DFT results

Calculations on Zr2NTe [Pmm2] with DFT-PBE yield a volume per atom of 18.5 Å³/atom.
Calculations on BiAlS3 [R3c] with DFT-PBEsol yield a lowest optical phonon frequency at Γ (imaginary shown as negative) of 62.90 cm^-1, an average high-frequency dielectric constant of 10.74 and a long-wavelength refractive index n∞ averaged over polarisation directions of 3.277.
Calculations on Cd8S7Se [P3m1] (+3% uniaxial deformation along [1-100]) with DFT (LDA) yield an energy difference ΔE with respect to the unstrained lattice of 3.574 meV per atom and a uniaxial normal stress (compression negative) of 1.608 GPa.
Calculations on InGa3O6 [Cm] with DFT (LDA) yield an electron effective mass of 0.20 mₑ.
Calculations on TiMoRu3Ni3 [P4mm] with vdW-DF2 yield a volume per atom of 14.2 Å³/atom.
With DFT (r2SCAN), we obtain for Pt4GeSi3 [Pm] a DOS within ~0.2 eV of EF of 0.232 states/eV per atom.
Calculations on MgZn2HgSe4 [Pmm2] (+0.5% biaxial strain parallel to (001)) with DFT-PBE yield an energy difference ΔE with respect to the unstrained lattice of 0.181 meV per atom and a mean in-plane stress σ∥ (positive = tensile) of 0.268 GPa.
With DFT-PBEsol, we obtain for SiSn [R3m] (-0.5% biaxial strain parallel to (0001)) (remark: doubtful) an energy difference ΔE with respect to the unstrained lattice of 0.425 meV per atom.
With DFT (r2SCAN), we obtain for Ir3CrO6 [Cmmm] a magnetic moment per atom of 0.00 μ_B/atom.
With r2SCAN+rVV10, we obtain for CdPbO2 [P4mm] a volume per atom of 17.1 Å³/atom.
Calculations on PtNiAl4 [I422] with RPBE yield a theoretical Eg of 0.00 eV.
With DFT-PBE, we obtain for Fe2PtNi [P3m1] (lattice fixed to that of Ru2PtNi) a directionally averaged resistivity–mean free path product of 8.124 10⁻¹⁶ Ω m², a ρλ perpendicular to the c-axis of 6.446 10⁻¹⁶ Ω m² and a c-axis resistivity scaling figure of merit (ρ0λ) of 16.96 10⁻¹⁶ Ω m².
Calculations on InAl2Sb3 [P3m1] (+1.5% uniaxial deformation along [1-100]) with PBE0 yield a theoretical Eg of 1.65 eV.
Calculations on barium antimonate [P-31m] with DFT-PBEsol yield a theoretical Eg of 3.00 eV.
Calculations on Mg3HgSTe3 [Pmm2] (+1% uniaxial strain along [100], other dimensions held) with vdW-DF2 yield an electron effective mass of 0.16 mₑ.
Calculations on Hg3Te2S [P-3m1] with DFT (r2SCAN) (remark: doubtful) yield a formation enthalpy of -0.02 eV per atom.
With SevenNet-l3i5 (machine-learned potential), we obtain for Pb2TiMnO6 [P4/mmm] (remark: without LO-TO splitting) an ω_max(Γ) of 647 cm^-1.
Calculations on Ge3In2O6 [I4/mmm] with hybrid DFT (HSE06) yield a theoretical Eg of 1.73 eV.
Calculations on MoWAl2N4 [P3m1] with DFT-PBEsol yield a volume per atom of 11.0 Å³/atom.
Calculations on ScGaN2 [P4/mmm] with DFT (LDA) (remark: doubtful) yield a DOS within ~0.2 eV of EF of 0.028 states/eV per atom.
With DFT-PBEsol, we obtain for Cd2Zn3S4Se [R3m] a unit cell dimension a of 3.950 Å, a unit cell dimension c of 48.89 Å, a volumetric mass density of 4.737 g/cm^3 and a mean nearest-neighbour distance of 2.392 Å.
Calculations on Cd3HgSe4 [P-43m] with DFT (LDA) (remark: doubtful) yield an aggregate compressional wave velocity VP of 3.422 km/s, a shear sound speed (polycrystalline) of 1.488 km/s and an elastic Debye temperature θD of 165.4 K.
Calculations on AuAsO2 [R-3m] with LAK yield a theoretical Eg of 0.56 eV.
Calculations on CsCl-type TiZn with DFT-PBEsol (remark: without LO-TO splitting) yield an ω_max(Γ) of 234 cm^-1.
With DFT (r2SCAN), we obtain for HZO [Pban] a formation enthalpy of -3.83 eV per atom.
Calculations on 1T-hafnium diselenide [P-3m1] with hybrid DFT (HSE06) yield a theoretical Eg^dir of 2.170 eV. Experiment gives it a smallest direct gap of 2.02 eV (1T, reflectivity).
Calculations on MgH4O2Cl2 [C2/m] with DFT-PBE yield a theoretical Eg of 5.33 eV.
Calculations on InGa4As4Sb [R3m] with DFT (LDA) yield a volume per atom of 24.4 Å³/atom.
With DFT-PBE, we obtain for K4Sb2O5 [Amm2] (-3.6% uniaxial deformation along [001]) a unit cell dimension a of 6.511 Å, a b-axis lattice constant of 3.920 Å, a unit cell dimension c of 18.25 Å, a volumetric mass density of 3.422 g/cm^3, a mean nearest-neighbour distance of 2.239 Å and a distance from potassium to the closest atom in its first coordination shell of 2.660 Å.
Calculations on rock-salt lanthanum arsenide [Fm-3m] (+1% strain along [111], no Poisson relaxation) with PET-OMAD-S (machine-learned potential) (remark: without LO-TO splitting) yield an ω_max(Γ) of 110 cm^-1.
Calculations on ZrNbN2 [P4/mmm] (-1.5% uniaxial deformation along [100]) with PET-MAD-S 1.6 (machine-learned potential) yield a volume per atom of 11.4 Å³/atom.
With hybrid DFT (HSE06), we obtain for HfMoN2 [P4/mmm] (lattice fixed to that of TiMoN2) a theoretical Eg of 0.00 eV.